Calculated properties

We ran Stillinger-Weber (force field) on Zn$_6$S$_2$TeSe$_3$ (P1, no. 1) (+1.5% uniaxial strain along [001]) and found that its V/N is 22.9 Å³/atom.
When TiW$_2$Si$_2$C$_5$ (P3m1, no. 156) is calculated with PET-MAD-S 1.6 (machine-learned potential), the V/N is 11.8 Å³/atom.
We ran SOGGA on LaRhAs (I41md) (-1.5% biaxial strain in the (001) plane) and found that its V/N is 20.9 Å³/atom. When unstrained LaRhAs (I41md) is measured, the volume is 21.84 Å³/atom (diffraction).
When InGa3P3Sb (P3m1) is calculated with HSEsol+SOC (remark: doubtful: the gap is so narrow that the bands may be crossed or inverted), the computed E$_g$ (direct) is 0.100 eV.
When CoVZr (Imma, no. 74) is calculated with HSE06 (remark: doubtful: it relaxed to a cell whose proportions differ from the given one's by over 8%), the bulk modulus B$_0$ is 178 GPa.
We ran evGW0@PBEsol on AuNCO (Cmcm, no. 63) and found that its computed E$_g$ (direct) is 2.238 eV.
We ran SevenNet-0 (machine-learned potential) on CuMn$_5$ (Cmmm, no. 65) (remark: doubtful: it relaxed to a cell whose proportions differ from the given one's by over 8%) and found that its min. optical phonon freq. at Γ (imag. as negative) is -82.15 1/cm.
We ran HISS on InZnRh$_2$ (P4/mmm, no. 123) (-1% biaxial strain in the (110) plane) and found that its density of states N(E) averaged over approximately E$_F$ ± 0.2 eV is 0.235 states/eV per atom, its Fermi velocity averaged over the Fermi surface is 8.535 10⁵ m/s, its strain energy per atom is 3.384 meV/atom and its mean in-plane stress σ$_∥$ (positive = tensile) is -3.809 GPa.
We ran HSE06 on Hf$_3$Te$_2$Se (R32, no. 155) and found that its c$_{44}$ is 115.5 GPa, its Poisson's ratio (Hill) is 0.257, its longitudinal acoustic velocity (polycrystalline average) is 4.351 km s⁻¹, its transverse acoustic velocity v$_T$ in polycrystalline form is 2.489 km s⁻¹ and its θ$_D$ from elastic constants is 294.1 K.
When Ta$_2$Si$_3$C$_4$Ge (I$\bar{4}$m2, no. 119) (-4.5% biaxial strain in the (110) plane) is calculated with PBEsol (remark: doubtful), the strain energy per atom is 39.47 meV/atom.
When Ir6Zn3Al2Ga (Immm) is calculated with SevenNet-l3i5 (machine-learned potential), the min. optical phonon freq. at Γ (imag. as negative) is 78.66 1/cm.
We ran rev-vdW-DF2 on TaScO$_4$ (Pnc2, no. 30) (remark: doubtful: it includes the strain energy of another functional's geometry) and found that its E$_f$ is -3.39 eV atom⁻¹.
When BeMg$_3$N$_2$O (P4/mmm, no. 123) is calculated with MACE-MPA-0+D3(BJ) (machine-learned potential), the G$_{VRH}$ is 97.15 GPa, the Young's modulus E in the Hill approximation is 242.4 GPa, the c$_{11}$ is 330.1 GPa, the c$_{12}$ is 45.44 GPa, the c$_{13}$ is 71.88 GPa and the c$_{33}$ is 415.8 GPa.
When AlB$_2$ (P6/mmm, no. 191) is calculated with r²SCAN, the c$_{33}$ is 417.6 GPa, the c$_{44}$ is 46.91 GPa and the Poisson's ratio (Hill) is 0.227.
When TaNb2Te6H3 (Cm) is calculated with r²SCAN+D3(BJ)+SOC (remark: doubtful), the electron band mass is 0.48 mₑ.
When PtIr3 (Cmmm) is calculated with HSE06 (remark: doubtful: it includes the strain energy of another functional's geometry), the E$_f$ is 0.10 eV atom⁻¹.